ZB InP, under 6 GPa
functional: HSE06@PBE
calculated direct gap Eg,dir: 1.815 eV
measured: InP (cubic (-43m), F-43m) at ambient pressure: band gap = 1.35 eV

CdZn2Se3 in I-4m2, on the lattice of MgZn2Se3
functional: HSE06@PBE
calculated direct gap Eg,dir: 2.002 eV

MgS in Fm-3m, No. 225, at the lattice parameters of MgSe
functional: HSE06@PBE
calculated direct gap Eg,dir: 3.752 eV

GaAlN2 in P4/mmm, No. 123, at the lattice parameters of ScAlN2
functional: r2SCAN
calculated direct gap Eg,dir: 1.694 eV

RbSnAs in P63mc, No. 186, at the lattice parameters of KSnAs
functional: PBE0@PBE
remark: doubtful: the step to a band edge, which was taken from another method's bands, may not hold here
calculated direct gap Eg,dir: 1.221 eV

MgO in Fm-3m, at 3 GPa
functional: GW (G₀W₀@PBE)
calculated direct gap Eg,dir: 7.439 eV
measured: MgO (Fm-3m) at ambient pressure: band gap = 8.0 eV (probably optical gap)

CsO in Immm, No. 71, biaxial ε∥ = -1.2%, (001) plane
functional: HSE06@PBE
calculated direct gap Eg,dir: 3.497 eV

CaCd2P2 in P-3m1, No. 164
functional: GW (G₀W₀@PBE)
calculated direct gap Eg,dir: 1.436 eV
measured: band gap = 1.58 eV (powder, photoluminescence)

BeZnSeTe in R3m, No. 160
functional: HSE06@PBE
calculated direct gap Eg,dir: 2.326 eV

B1 KBr
functional: PBE+SOC
calculated direct gap Eg,dir: 4.331 eV
measured: band gap = 7.49 eV (NaCl structure)

zinc-blende GaP in F-43m, No. 216, biaxial ε∥ = -1%, (111) plane
functional: HSE06
calculated direct gap Eg,dir: 2.978 eV
measured: unstrained GaP (F-43m): smallest direct gap = 2.88 eV (0 K)

hexagonal Li3P, biaxial ε∥ = +1%, (11-20) plane
functional: LDA
calculated direct gap Eg,dir: 2.022 eV